compound	symmetry	method	remark	cell volume per atom [Å³/atom]	experiment
Sr2ZrMnO6	Fm-3m	DFT (PBEsol)	not the ground state	12.2	-
La$_3$Pt$_2$Ge$_2$	Immm	HSE06 hybrid DFT	-	25.4	-
orthorhombic calcium zirconate	-	DFT (PBEsol)	-	12.8	volume = 12.87 Å³/atom (diffraction)
CuHg$_2$BSeS$_3$	P1	r2SCAN meta-GGA	-	20.0	-
MgZrPd$_2$	Cmcm	BEEF-vdW	-	18.5	-
RbLi2YCl6	#148	MACE-MPA-0 (machine-learned potential)	-	30.2	-
scandium(III) selenide	Fddd	r2SCAN meta-GGA	-	24.3	-
HfTa$_2$Nb$_2$C$_5$	C2/m	r2SCAN meta-GGA	-	11.4	-
Ge$_2$Bi$_2$Se$_5$	P$\bar{3}$m1	rev-vdW-DF2	-	26.1	-
molybdenum digermanide	P6$_2$22	r2SCAN meta-GGA	-	15.0	MoGe2 (Pnma): volume = 15.65 Å³/atom (diffraction)
Mg2ScSn3	Cmmm	DFT-LDA	-	21.7	-
MgB4	Pnma	vdW-DF2	-	9.1	volume = 9.04 Å³/atom (diffraction)
Ag2CdO4	I41/a	MACE-MPA-0 (machine-learned potential)	-	13.0	-
GaAlBi2	I-42d	PET-OMat-S (machine-learned potential)	-	33.8	-
MgAg$_2$SiTe$_2$S$_2$	C2	r2SCAN meta-GGA	-	26.0	-
Ti2FeRuAl4	P-4m2	vdW-DF2	-	14.6	-
FeCoAu$_4$	Pm	DFT (PBEsol)	-	15.3	-
VZn$_2$Ga	P4/mmm	r2SCAN meta-GGA	-	13.7	-
CaMg$_3$Ti$_4$O$_{12}$	Pm	HSE06 hybrid DFT	-	10.2	-
YNiAs	Cmcm	r2SCAN meta-GGA	-	18.1	-
PtCu$_5$Zn$_6$	Immm	MACE-MPA-0 (machine-learned potential)	-	13.3	-
Sn2GeTe3Se	Cm	HISS+SOC	-	30.1	-
NbCoSi	P4/nmm	MACE-MPA-0 (machine-learned potential)	-	13.6	-
Zr$_6$In$_4$AlGa	I4/mmm	r2SCAN+SOC	-	20.9	-